DFT results

* Sc3MoN5 (C2/m): DFT (r2SCAN) ΔE_f -1.50 eV atom⁻¹
* Cu2Ni3S4 (R-3m): r2SCAN+rVV10 D_calc 5.08 g/cc, energy above the lowest-energy combination of other phases 82 meV atom⁻¹, cohesive energy per atom 4.25 eV atom⁻¹, DOS at the Fermi level 0.65 per eV per atom
* Si5O6N4H4 (I-4): r2SCAN+rVV10 net magnetization 0.00 μB/atom
* Bi3PbPt4HfY3 (P-4m2): DFT (r2SCAN) compression modulus 105 GPa
* VAl2O4 (P2_1/m): r2SCAN+U shear modulus 113 GPa, E-modulus 289 GPa
* RuSn2Se6 (C2/m): r2SCAN+rVV10 mean atomic volume 23.3 A^3/atom
* AuCo3O6 (P-1): r2SCAN+U mean atomic volume 9.9 A^3/atom
* FeSc (R-3m): DFT (r2SCAN) net magnetization 0.82 μB/atom
* Y2SrF8 (C2/m): r2SCAN+rVV10 compression modulus 95 GPa
* V10Ti3O16 (R-3m): r2SCAN+U ΔE_f -2.53 eV atom⁻¹
* CoK2O3 (P2_1/m): DFT (r2SCAN) shear modulus 17 GPa, E-modulus 45 GPa
* Al2SrBa2N4 (Pnn2): DFT (r2SCAN) D_calc 5.10 g/cc, energy above the lowest-energy combination of other phases 15 meV atom⁻¹, cohesive energy per atom 4.72 eV atom⁻¹
* MgThN2 (R-3m), (10-14) surface: DFT (r2SCAN) surface energy per unit area 0.67 J/m²
* CoFe4B3 (Cmcm): r2SCAN+DMFT at 600 K with a fixed double counting, paramagnetic gap in the paramagnetic DMFT spectral function 0.0 eV, maximum root-mean-square z component of the instantaneous local moment in DMFT 2.53 μB, maximum single-axis long-lived local moment of the paramagnetic phase from DMFT 2.10 μB
* RuMoHf (P4mm): DFT (r2SCAN) mean atomic volume 16.4 A^3/atom
* MnTiSc3P5 (P4/nmm): r2SCAN+rVV10 D_calc 3.64 g/cc, energy above the lowest-energy combination of other phases 123 meV atom⁻¹, cohesive energy per atom 5.16 eV atom⁻¹, DOS at the Fermi level 0.28 per eV per atom
* Ba2GeO3 (P2_1/m): DFT (r2SCAN) net magnetization 0.00 μB/atom
* AlCo4Y (Cmmm): DFT (r2SCAN) mean atomic volume 14.6 A^3/atom
* cristobalite-type boron orthophosphate: r2SCAN+rVV10 mean atomic volume 10.3 A^3/atom [experiment: volume 10.38 Å³/atom (diffraction)]
* CoMnYSi2 (P4/nmm), double counting: fixed, bands: r2scan, kelvin: 600: r2SCAN+DMFT at 600 K with a fixed double counting, paramagnetic gap in the paramagnetic DMFT spectral function 0.0 eV
* Pd8Si (Cmcm): DFT (r2SCAN) D_calc 11.01 g/cc, energy above the lowest-energy combination of other phases -3 meV atom⁻¹, cohesive energy per atom 4.44 eV atom⁻¹, DOS at the Fermi level 0.61 per eV per atom
* Al6Fe5 (Immm): DFT (r2SCAN) net magnetization 0.00 μB/atom
* Sc3LuO6 (I2_12_12_1): DFT (r2SCAN) ΔE_f -3.85 eV atom⁻¹
* germanium ditelluride (I-42d): r2SCAN+rVV10 mean atomic volume 33.8 A^3/atom